At the PBE+D3(BJ) level, trigonal SnReS2Se2 (P3m1) (under biaxial strain of +0.5% in the (0001) plane) shows a computed energy gap of 0.0 eV. At the PET-OMat-S (machine-learned potential) level, hexagonal ordered Sc0.5In0.5N (P-6m2) shows a mean atomic volume of 14 Å^3/atom. At the DFT-PBE level, rhombohedral ZrNbC2 (zirconium niobium carbide) (R-3m) (+1.5% axial strain in the [0001] direction) shows a density of states at the Fermi energy of 0.343 states/eV per atom, an average band velocity magnitude at E_F of 6.602 10⁵ m/s, a ΔE vs. the undeformed cell of 3.365 meV per atom and a uniaxial stress σ (positive in tension) of 6.224 GPa. According to DFT-PBE, tetragonal Fe2CoNi intermetallic (P4/mmm) (remark: doubtful) has a cell length c of 5.453 Å. At the DFT-r2SCAN level, tetragonal Sr4RhVO8 (strontium rhodium vanadium oxide) (P4/mmm) shows a max. atomic spin moment m_s of 0.000 Bohr magnetons. According to DFT-PBE, tetragonal BaCuRuAs2 (barium copper ruthenium arsenide) (I-4m2) (+3% strain along [001], no Poisson relaxation) has a N(E) within ~0.2 eV of E_F of 0.766 states/eV per atom, a ΔE vs. the undeformed cell of 4.804 meV per atom and a uniaxial stress σ (positive in tension) of 2.289 GPa. At the DFT-HSE06 level, trigonal In4Al2PSb5 (P3m1) shows a computed energy gap of 0.0 eV. According to PET-OMat-S (machine-learned potential), Ga5Al5C6N2 (P3m1) (remark: without LO-TO splitting) has a highest-frequency Γ mode without LO–TO splitting of 790 cm^-1. At the DFT-HSE06 level, monoclinic GeHf3O8 (C2) (strained +1.12% in shear between [001] and [010]) (remark: doubtful: it includes the strain energy of another functional's geometry) shows a ΔE vs. the undeformed cell of 0.263 meV per atom. At the DFT (LDA) level, wurtzite CdS shows a bulk elastic modulus of 64 GPa. In the lab, CdS (P63mc) shows a bulk modulus of 62 GPa. At the DFT (LDA) level, PdS2 (P-3m1) (at 3 GPa) shows a N(E) within ~0.2 eV of E_F of 0.346 states/eV per atom. According to DFT-r2SCAN, Cs2NaYCl6 (Fm-3m) (at 1 GPa) has a mean atomic volume of 30 Å^3/atom. Experiment gives Cs2NaYCl6 (Fm-3m) at ambient pressure a volume of 30.97 Å³/atom (diffraction). At the MACE-MPA-0 (machine-learned potential) level, trigonal Sc3YIn2Ga3P9 (P31m) shows a bulk elastic modulus of 90 GPa. According to PET-OMat-S (machine-learned potential), orthorhombic ordered Ga0.75Al0.25P (Amm2) (+1.5% equibiaxial strain in (001), other strain components zero) has a ΔE vs. the undeformed cell of 4.996 meV per atom and an average of the two in-plane principal stresses (tension taken as positive) of 2.480 GPa. According to DFT-PBEsol, monoclinic WTa2Ge2Si4 (C2) has a N(E) within ~0.2 eV of E_F of 0.310 states/eV per atom. According to CHGNet 0.3.0+D3(BJ) (machine-learned potential), rhombohedral BaTiO3 (under biaxial strain of -1.6% in the (10-10) plane) has a mean atomic volume of 13 Å^3/atom. Experimentally, unstrained BaTiO3 (R3m) has a volume of 12.84 Å³/atom (diffraction). According to DFT-r2SCAN, trigonal ordered Sn0.5Ge0.5 (P3m1) (in the unit cell of InSn) (remark: doubtful) has a N(E) within ~0.2 eV of E_F of 0.482 states/eV per atom and an average band velocity magnitude at E_F of 8.817 10⁵ m/s. At the SevenNet-l3i5 (machine-learned potential) level, trigonal HfWCN (P3m1) (remark: without LO-TO splitting) shows a highest-frequency Γ mode without LO–TO splitting of 751 cm^-1. According to DFT-PBE, monoclinic ordered Ba0.5Sr0.5TiO3 (Cm) has a formation energy of -3.1 eV per atom. According to DFT-PBEsol, tetragonal HfGeSi2O8 (I-4m2) has a mean atomic volume of 10 Å^3/atom. According to DFT-PBE, hexagonal NiFe intermetallic (P-6m2) has a total magnetic moment per atom of 1.5 Bohr magnetons per atom. Experiment gives Fe0.5Ni0.5 (alloy, Fm-3m) a saturation moment per atom of 1.69 μB (experimental value quoted from Swartzendruber et al.). According to DFT-PBEsol, calcite-type GaBO3 (R-3c) (-1.5% axial strain in the [1-100] direction) has a ΔE vs. the undeformed cell of 2.241 meV per atom and a uniaxial stress σ (positive in tension) of -5.319 GPa. According to DFT-PBE, rhombohedral CaNiPI (R3m) has a calculated density of 3.891 g cm⁻³, a ⟨d_NN⟩ of 2.648 Å, a unit-cell parameter a of 3.896 Å, a cell length c of 25.00 Å and a mean Ni-site bond distance (CN = 3) of 2.252 Å. According to DFT-PBE, MnTiAsBi (P3m1) has a total magnetic moment per atom of 0.9 Bohr magnetons per atom. At the DFT-PBE level, monoclinic PdNi3Ge2Si2 (Pm) (+2% equibiaxial strain in (001), other strain components zero) shows a ⟨d_NN⟩ of 2.390 Å, a minimum first-shell distance around Si of 2.340 Å and a longest Si–neighbour distance in the first coordination sphere of 2.947 Å. According to DFT-PBEsol, a sheet of HfPbPBr has a N(E) within ~0.2 eV of E_F of 0.397 states/eV per atom. According to DFT-PBE, HfZrGe2O8 (Pmmm) has a formation energy of -2.4 eV per atom. At the DFT-PBEsol level, Co2Ni2Al3 (R-3m) (-1.2% biaxial strain in the (0001) plane) shows a mean atomic volume of 12 Å^3/atom. According to DFT-PBEsol, orthorhombic MgCl2 (magnesium chloride) (Pnnm) (remark: without LO-TO splitting) has a highest-frequency Γ mode without LO–TO splitting of 317 cm^-1. According to HSE06@PBE, 3R-MoSSe (R3m) has a computed minimum direct energy gap of 2.166 eV. According to DFT-PBEsol, PdSb2 (Pa-3) (-3% uniaxial strain along [110]) has a calculated density of 8.668 g cm⁻³, a ⟨d_NN⟩ of 2.657 Å, a minimum first-shell distance around Pd of 2.643 Å, a longest Pd–neighbour distance in the first coordination sphere of 2.699 Å and an average lateral strain of 1.231 %. As measured, unstrained PdSb2 (pyrite, Pa-3) has a density of 8.625 g/cm³ (298 K). At the DFT-PBEsol level, AgIn (P-6m2) (+4.5% biaxial strain in the (0001) plane) shows a (0001) out-of-plane strain of -4.060 %.